Computed values

strontium nickel niobate (Sr3NiNb2O9) [P-3m1] was studied in r²SCAN+U, where its V/N equals 12.8 Å3/atom.

FeGa3Ti2 [P63/mmc] was studied in r2SCAN, where its V/N equals 14.6 Å3/atom.

Br2CaI2K2 [Immm] was studied in r²SCAN+rVV10, where its V/N equals 36.3 Å3/atom.

AuTaTi2 [P4/mmm] was studied in r2SCAN, where its V/N equals 17.0 Å3/atom.

Within r²SCAN+rVV10, AgCl6Cs2Sc [Fm-3m] is found to have a V/N of 27.9 Å3/atom.

Within r²SCAN+rVV10, K2Te2 [P-62m] is found to have a V/N of 41.8 Å3/atom. Measurements on K2Te2 (P-62m) find a volume of 43.66 Å³/atom (diffraction).

Cu2In3Zr3 [P-62m] was studied in r2SCAN, where its V/N equals 19.6 Å3/atom.

AcCr4Mn3O12 [Im-3] was studied in r²SCAN+U, where its V/N equals 10.3 Å3/atom.

Within r2SCAN, Li3Ta7O19 [P63/m] is found to have a V/N of 11.6 Å3/atom.

Co8RhSe8 [Fm-3m] was studied in r2SCAN, where its V/N equals 17.0 Å3/atom.

Ba3C5F2La2O15 [C2/m] was studied in r2SCAN, where its V/N equals 13.4 Å3/atom. Experiment gives it a volume of 13.46 Å³/atom (diffraction).

PtTi2Te6 [P-31m] was studied in r²SCAN+rVV10, where its V/N equals 28.1 Å3/atom.

Within r2SCAN, Au6Ca3Ge4Mg [Imm2] is found to have a V/N of 20.0 Å3/atom.

Within r2SCAN, Ge3La [Cmcm] is found to have a V/N of 23.2 Å3/atom.

Within r2SCAN, Ba3Ge5 [Cmcm] is found to have a V/N of 29.2 Å3/atom.

F4HgRb [C2/c] was studied in r2SCAN, where its V/N equals 18.4 Å3/atom.